Simulation summary

RbRuF6 (R-3m, rhombohedral) by MACE-MPA-0 (machine-learned potential) -> lowest optical phonon frequency at Γ (imaginary shown as negative) 39.37 1/cm
Au3ZnAl2 (P4/mmm, tetragonal) by GAM -> lowest optical phonon frequency at Γ (imaginary shown as negative) 59.37 1/cm
La2Co2I (P-6m2) by MACE-MPA-0 (machine-learned potential) -> lowest optical phonon frequency at Γ (imaginary shown as negative) 49.42 1/cm
Cu2In (Cmcm, orthorhombic) by DFT (r2SCAN) -> lowest optical phonon frequency at Γ (imaginary shown as negative) 79.49 1/cm
V5Cr (P4/mmm, tetragonal) by DFT (r2SCAN) -> lowest optical phonon frequency at Γ (imaginary shown as negative) -45.07 1/cm
CdGaAsSe (R3m, rhombohedral) by DFT (r2SCAN) -> lowest optical phonon frequency at Γ (imaginary shown as negative) 45.38 1/cm
Mg2HgZnTe4 (Pmm2, orthorhombic), +1.6% biaxial (100) strain at constant perpendicular cell length by DFT (PBEsol) -> lowest optical phonon frequency at Γ (imaginary shown as negative) 27.72 1/cm
VAg3 (Pm-3m, cubic) by DFT (r2SCAN) -> lowest optical phonon frequency at Γ (imaginary shown as negative) 107.6 1/cm
RhTeS2 (C2/m, monoclinic), ε_biax = +2.4% in the (001) plane by hybrid DFT (HSE06) -> lowest optical phonon frequency at Γ (imaginary shown as negative) 25.84 1/cm
ordered CdS0.4Se0.6 (R3m, rhombohedral), ε_biax = +1% in the (0001) plane by PET-OMat-S (machine-learned potential) -> lowest optical phonon frequency at Γ (imaginary shown as negative) 25.83 1/cm
WPd2Ag (P4/mmm, tetragonal) by PET-MAD-S 1.6 (machine-learned potential) -> lowest optical phonon frequency at Γ (imaginary shown as negative) 89.67 1/cm
MgCd2Te3 (Cc, monoclinic) by DFT (r2SCAN) -> lowest optical phonon frequency at Γ (imaginary shown as negative) 31.04 1/cm
L12 NbIr3, ε_biax = +0.75% in the (001) plane by DFT (PBEsol) -> lowest optical phonon frequency at Γ (imaginary shown as negative) 134.0 1/cm
Pb4SSeTe2 (R3m), at 3 GPa by DFT (r2SCAN) -> lowest optical phonon frequency at Γ (imaginary shown as negative) 38.15 1/cm
Na2GeBr2Cl2 (Cmmm, orthorhombic) by DFT (PBEsol) -> lowest optical phonon frequency at Γ (imaginary shown as negative) 39.66 1/cm, average ε∞ 3.670, orientationally averaged refractive index in the long-wavelength limit 1.916
HfNbRuZn (I4/mmm) by DFT (PBEsol) -> lowest optical phonon frequency at Γ (imaginary shown as negative) 95.52 1/cm
1T-SnSe2, +1.5% strain applied along the [11-20] axis by PET-OMat-S+D3(BJ) (machine-learned potential) -> lowest optical phonon frequency at Γ (imaginary shown as negative) 124.5 1/cm, κl,avg (300 K) 5.062 W/m·K, κL (⊥ c, 300 K) 7.002 W/m·K, c-axis κ_lat at 300 K 1.181 W/m·K, Tr(κL)/3 at 300 K with zero isotopic mass variance 5.149 W/m·K; vs expt.: unstrained SnSe2 (P-3m1): thermal conductivity = 0.9 W/(m K) (single crystal, along c, 300 K, laser flash), thermal conductivity = 6.9 W/(m K) (single crystal, in the basal plane, 300 K, laser flash)
BiScSeTe2 (R-3m, rhombohedral) by rVV10 -> lowest optical phonon frequency at Γ (imaginary shown as negative) 16.17 1/cm
cinnabar-type HgSe, ε_biax = +1.5% in the (11-20) plane by rVV10 -> lowest optical phonon frequency at Γ (imaginary shown as negative) 27.83 1/cm
Ba2IrCu (R3m, rhombohedral), ε_biax = +1.5% in the (0001) plane by DFT (r2SCAN) -> lowest optical phonon frequency at Γ (imaginary shown as negative) 54.78 1/cm
Cu4Si (Im-3m, cubic) by hybrid DFT (HSE06) -> lowest optical phonon frequency at Γ (imaginary shown as negative) -73.64 1/cm
RbAuS2 (Pmmm, orthorhombic) by DFT (PBEsol) -> lowest optical phonon frequency at Γ (imaginary shown as negative) 61.50 1/cm
HfZrMoAu (P4mm, tetragonal) by SevenNet-0 (machine-learned potential) (remark: doubtful: it relaxed to a cell whose proportions differ from the given one's by over 8%) -> lowest optical phonon frequency at Γ (imaginary shown as negative) 69.05 1/cm
HfZrCu (P4/mmm, tetragonal) by DFT (PBEsol) -> lowest optical phonon frequency at Γ (imaginary shown as negative) 65.99 1/cm, phonon-induced electrical resistivity parallel to the basal plane at 300 K 28.48 μΩ-cm, ρc (phonon-limited, 300 K) 39.01 μΩ-cm, e-ph coupling constant 0.352, electron mean free path (EMFP) at 300 K 6.505 nm
Li2CdSnBr6 (R3, rhombohedral), ε_biax = -0.75% in the (10-10) plane by MACE-MPA-0 (machine-learned potential) -> lowest optical phonon frequency at Γ (imaginary shown as negative) 45.32 1/cm
Ni2AlSi2 (P-3m1) by hybrid DFT (HSE06) -> lowest optical phonon frequency at Γ (imaginary shown as negative) 98.24 1/cm
Mo2InSn3 (Fmm2, orthorhombic) by PET-OMat-S (machine-learned potential) -> lowest optical phonon frequency at Γ (imaginary shown as negative) 94.17 1/cm
TiVCo2Sb2 (P-4m2) by MACE-MPA-0 (machine-learned potential) -> lowest optical phonon frequency at Γ (imaginary shown as negative) 108.0 1/cm
MgHgZn2Te4 (P3m1, trigonal), ε_biax = -1% in the (0001) plane by PET-OMat-S (machine-learned potential) -> lowest optical phonon frequency at Γ (imaginary shown as negative) 25.05 1/cm
ZrNiCuAl (P-3m1, trigonal) by DFT (PBEsol) -> lowest optical phonon frequency at Γ (imaginary shown as negative) 125.2 1/cm, phonon-induced electrical resistivity parallel to the basal plane at 300 K 25.46 μΩ-cm, ρc (phonon-limited, 300 K) 48.62 μΩ-cm, e-ph coupling constant 0.273, electron mean free path (EMFP) at 300 K 5.871 nm
Cu2Sn2AsBiSb2 (C2) by DFT (r2SCAN) -> lowest optical phonon frequency at Γ (imaginary shown as negative) 43.88 1/cm
InAu2Sb (R-3m, rhombohedral), +2.4% strain applied along the [1-100] axis by DFT (r2SCAN) -> lowest optical phonon frequency at Γ (imaginary shown as negative) 73.94 1/cm